* CsKTe (cesium potassium telluride) [F$\bar{4}$3m], in the CsKSe lattice: r2SCAN+D4 K$_{0}$ 26 GPa
* marcasite-type osmium diphosphide, under uniaxial strain of -0.8% in the [010] direction: r2SCAN meta-GGA (remark: doubtful) low-frequency dielectric constant 27.5
* Co$_{2}$GeLaSi [I4mm]: DFT (PBE) unit-cell parameter a 4.017 angstrom, lattice constant c 10.34 angstrom, ρ 7.117 g/cm^3, mean nearest-neighbor separation 2.477 angstrom, d$_{min}$(Ge–first shell) 2.372 angstrom, longest Ge bond length in the first coordination shell 2.372 angstrom
* ordered Si$_{0.5}$Ge$_{0.5}$ [Cm]: HSE06 hybrid DFT calculated band gap 1.15 eV [measured: Si0.5Ge0.5 (alloy, amorphous): optical gap = 1.43 eV (film, hydrogenated a-Si,Ge:H, about 50 at.% Ge, magnetron sputtered, Tauc plot)]
* ordered Ni$_{2}$Si$_{0.5}$Ge$_{0.5}$ [P$\bar{6}$m2]: DFT (PBEsol) DOS within ~0.2 eV of E$_{F}$ 0.577 states/eV per atom
* Ti4Pt3NiSi8 [Pm], -2% uniaxial strain along [001]: PET-OMat-S (machine-learned potential) V/N 15.3 Å^3/atom
* Sr$_{2}$FeBiO$_{6}$ (strontium iron bismuth oxide) [P4/mmm]: LAK (remark: doubtful: it includes the strain energy of another functional's geometry) formation energy per atom -2.10 eV atom⁻¹
* Na$_{2}$AgBiSb$_{2}$ (sodium silver bismuth antimonide) [P$\bar{4}$m2]: DFT (PBEsol) V/N 28.4 Å^3/atom
* B$_{3}$In$_{2}$N$_{5}$ [Fmm2], external pressure of 0.5 GPa: HSE06@PBE calculated band gap 2.96 eV
* Ge$_{3}$Se$_{2}$SnTe$_{2}$ [Pmmm]: r2SCAN meta-GGA V/N 25.8 Å^3/atom
* Ba$_{2}$SrHf$_{3}$O$_{9}$ (barium strontium hafnium oxide) [Cmmm], in the Ba$_{2}$SrTi$_{3}$O$_{9}$ lattice: DFT-LDA calculated band gap 3.62 eV
* intermetallic FePdNi [Imm2]: MACE-MPA-0 (machine-learned potential) formation energy per atom -0.04 eV atom⁻¹
* Sr$_{2}$ZnN$_{2}$ (strontium zinc nitride) [I4/mmm], -1% (100) biaxial strain: PET-OMAD-S+D3(BJ) (machine-learned potential) V/N 17.7 Å^3/atom [measured: unstrained Sr2ZnN2 (I4/mmm): volume = 19.24 Å³/atom (diffraction)]
* GeO$_{8}$Si$_{2}$Sn [Pm], under uniaxial strain of +0.8% in the [001] direction: rigid-ion Morse (force field) total energy per atom referenced to zero strain 0.603 meV/atom, axial stress under uniaxial loading (tensile positive) 2.544 GPa
* K$_{3}$Cu$_{3}$As$_{2}$ (potassium copper arsenide) [R$\bar{3}$m], +3% (0001) biaxial strain: r2SCAN meta-GGA ε$_{⊥}$ (normal to the (0001) plane) -2.199 %
* AsCs$_{2}$IMg [Ima2]: PET-OMat-S (machine-learned potential) Hill-averaged shear modulus G$_{H}$ 3.59 GPa, modulus of elasticity (Hill average) 9.03 GPa
* simple cubic tin: DFT (PBEsol) ρ 7.047 g/cm^3, mean nearest-neighbor separation 3.036 angstrom, unit-cell parameter a 3.036 angstrom, ⟨d$_{NN}$⟩ (Sn site, 6-fold coordination) 3.036 angstrom [measured: Sn (β (white, body-centred tetragonal), I41/amd): density = 7.29 g/cm³]
* TiVO$_{4}$ (titanium vanadium oxide) [Pmn2$_{1}$]: WC (remark: doubtful: it includes the strain energy of another functional's geometry) energy per atom referenced to the I$\bar{4}$m2 structure 5.01 meV/atom
* Ga$_{3}$N$_{4}$Sb [Pm]: PET-MAD-S 1.6 (machine-learned potential) V/N 12.9 Å^3/atom
* GeN$_{8}$Si$_{3}$Sn$_{2}$ [Pm], -3% (001) biaxial strain: MACE-MPA-0 (machine-learned potential) total energy per atom referenced to zero strain 15.46 meV/atom, ⟨σ$_{∥}$⟩ (tension positive) -6.589 GPa
* gallium telluride, two-dimensional crystal: DFT (PBE) ionization potential (IP) 5.08 eV
* Nb$_{4}$S$_{6}$SeTe [P3m1]: PBE+D3(BJ) V/N 19.8 Å^3/atom
* In2PAs [Pmn21]: r2SCAN meta-GGA formation energy per atom -0.38 eV atom⁻¹
* SrSnS$_{2}$ (strontium tin sulfide) [P2$_{1}$/c]: r2SCAN meta-GGA ⟨d$_{NN}$⟩ (Sr site, 6-fold coordination) 3.043 angstrom
* NbSeTe, two-dimensional crystal: DFT (PBE) vacuum work function 4.63 eV
* AsSSbTe$_{2}$ [R3m]: PBE+D3(BJ) (remark: without LO-TO splitting) highest Γ-point phonon frequency 213 cm-1
* intermetallic TaVCo$_{6}$ [P$\bar{6}$m2]: AM05 DOS within ~0.2 eV of E$_{F}$ 0.961 states/eV per atom
* Sr$_{2}$TiSnO$_{6}$ (strontium titanium tin oxide) [Fm$\bar{3}$m]: DFT (PBEsol) calculated band gap 3.16 eV
* WCoPtNi [Pmmm]: DFT (PBEsol) unit-cell parameter a 3.525 angstrom, b-axis lattice constant 3.718 angstrom, lattice constant c 3.862 angstrom, ρ 16.29 g/cm^3, mean nearest-neighbor separation 2.562 angstrom, d$_{min}$(W–first shell) 2.562 angstrom
* CGeSn [P3m1]: DFT-LDA calculated band gap 0.00 eV
* ordered In$_{0.25}$Ga$_{0.75}$N [P3m1], -0.5% (0001) biaxial strain: DFT (PBE) unit-cell parameter a 3.289 angstrom, lattice constant c 10.86 angstrom, ρ 6.203 g/cm^3, mean nearest-neighbor separation 1.983 angstrom, d$_{min}$(N–first shell) 1.944 angstrom, longest N bond length in the first coordination shell 2.196 angstrom
* double perovskite Ba$_{2}$MoNiO$_{6}$ [Fm$\bar{3}$m]: r2SCAN meta-GGA maximum site-projected spin moment 1.680 μB [measured: ordered moment = 2.04 μB (for Ni, neutron powder diffraction)]